DFT results

compound	symmetry	case	experimental value	method	remark	result
Pb4S3Se	P21/m	(100) surface, 7.9 Å film	-	N12-SX	-	theoretical direct gap Eg,dir 1.930 eV
Mg6Sn5Bi	C2/m	neutral Sn vacancy (site 1 of 3), 24-atom cell	-	r2SCAN meta-GGA	-	average nearest-neighbor outward relaxation at the defect site -0.026 Å; displacement d_max of the most displaced host atom 0.235 Å
W3GeSi5	-	slab cut parallel to the (110) plane, about 9 Å thick, with Pt for the outermost Ge	-	HSE06 hybrid DFT	-	E_vac − EF 4.55 eV
Rb2MnHgCl6	Fm-3m	-	-	DFT (PBEsol)	not the ground state	V/N 26.6 Å³/atom
TiRh8	-	slab cut parallel to the (110) plane, about 11 Å thick ({100} on the underlying cubic axes), with Pd for the outermost Rh	-	vdW-DF2	-	E_vac − EF 4.91 eV
Pt2CuAl	P4/mmm	Mn_Cu center, 12.5% Mn	-	WC	-	average DOS within approximately ±0.4 eV of the Fermi level 0.242 states/eV per atom; spin polarisation near the Fermi level -11.21 %; net magnetic moment of the simulation cell (spin only) 4.058 μB; maximum atom-resolved spin moment 3.523 μB
Zn4In2AsPN8	Pm	-	-	DFT (PBEsol)	-	volumetric mass density 6.190 g cm⁻³; average nearest-neighbor distance 1.857 Å; a 5.280 Å; unit cell dimension b 6.470 Å; c-axis lattice parameter 5.569 Å; lattice angle β of the conventional cell 90.16 deg
LaCuOTe	P4/nmm	-	band gap 2.29 eV (powder, 293 K, diffuse reflectance)	DD-RSH-CAM	-	theoretical largest spacing between adjacent energy levels near the Fermi level 2.678 eV; theoretical HOMO-LUMO gap 2.678 eV
HfPt2Cu	I4/mmm	-	-	HSE06 hybrid DFT	-	theoretical band-gap energy 0.00 eV
Ba3Ga3Si2NbO14	P321	Ge substituting for Si, 1 in 4	-	PET-OMat-S+D3(BJ) (machine-learned potential)	-	substitution energy 3.51 eV
Rb3K2CuAs2	R-3m	-	-	HSE06 hybrid DFT	-	E_f -0.37 eV per atom
CaLaCuTe3 (010) surface	P2_1/m	8.6 Å film	-	r2SCAN meta-GGA	-	VBM depth below vacuum 4.72 eV
La6NSe3S2	C2/m	neutral La vacancy (site 1 of 2), 36-atom cell	-	DFT-LDA	-	average DOS within approximately ±0.4 eV of the Fermi level 0.375 states/eV per atom
BaYCuTe3	Cmcm	Br_Te center (6-fold site), 1 in 18	-	r2SCAN meta-GGA	-	substitution energy -0.04 eV
SrAg2Al3	P6/mmm	v_Al^0 center, 36-atom cell	-	HSE06 hybrid DFT	-	average DOS within approximately ±0.4 eV of the Fermi level 0.278 states/eV per atom
epsilon-dititanium nitride (101) surface	-	5.1 Å film	-	HSE06 hybrid DFT	-	theoretical band-gap energy 0.00 eV
AlCo7Si8	P1	far pair	-	GFN1-xTB (tight binding)	doubtful: it includes the strain energy of another functional's geometry	E_int of the pair (< 0 for attraction) 0.732 eV
Sc2InS (11-20) surface	R3m	5.3 Å film	-	vdW-DF3-opt2	-	average DOS within approximately ±0.2 eV of the Fermi level 0.885 states/eV per atom
HfPtSi	P2_1/m	Pt_i^0 center, 36-atom cell	-	r2SCAN+SOC	-	average DOS within approximately ±0.4 eV of the Fermi level 0.316 states/eV per atom
ordered Mg0.5Zn0.5Hf0.5Zr0.5 (110) surface	P4mm	8.7 Å film	-	HISS+SOC	-	theoretical band-gap energy 0.00 eV
CrRu2 (010) surface	Pnma	4.0 Å film	-	r2SCAN meta-GGA	doubtful	γ_surf 2.27 J/m²
La8SnSb3Te4	R-3m	B_i^0 center, 32-atom cell	-	HSE06 hybrid DFT	-	average DOS within approximately ±0.4 eV of the Fermi level 0.309 states/eV per atom
Bi2InS4Cl (010) surface	C2/m	7.8 Å film	-	r2SCAN+rVV10	-	electron affinity 3.93 eV
SrZn2F6	P-31m	-	-	r2SCAN meta-GGA	-	a 5.308 Å; c-axis lattice parameter 5.214 Å
ZnAlPS (11-20) surface	R3m	9.6 Å film	-	HISS	-	VBM depth below vacuum 6.63 eV
Y3Bi2S	P-3m1	(10-10) surface, 14.6 Å film	-	SevenNet-0 (machine-learned potential)	-	γ_surf 0.83 J/m²
Sc3GeTe2	Fddd	-	-	PET-OMAD-S (machine-learned potential)	-	E_f -1.18 eV per atom
Ta2Rh2In	-	slab cut parallel to the (001) plane, about 8 Å thick (on the ordered crystal's own axes)	-	HSE06 hybrid DFT	-	E_vac − EF 4.68 eV
Mn5B3	Fmmm	-	-	DFT (PBEsol)	doubtful: it relaxed to a cell whose proportions differ from the given one's by over 8%	average DOS within approximately ±0.4 eV of the Fermi level 0.857 states/eV per atom; spin polarisation near the Fermi level 31.51 %; maximum atom-resolved spin moment 1.342 μB
Ca2BiF	P21/c	(001) surface, 3.4 Å film	-	r2SCAN+SOC	-	electron affinity 2.49 eV
monoclinic KHClI	Pm	Rb dopant on a K site, 1 out of 8	-	r2SCAN+D3(BJ)-ATM	-	theoretical largest spacing between adjacent energy levels near the Fermi level 4.567 eV; theoretical HOMO-LUMO gap 4.567 eV
WPd4Au	Pmmm	-	-	HSE06 hybrid DFT	-	average DOS within approximately ±0.2 eV of the Fermi level 0.423 states/eV per atom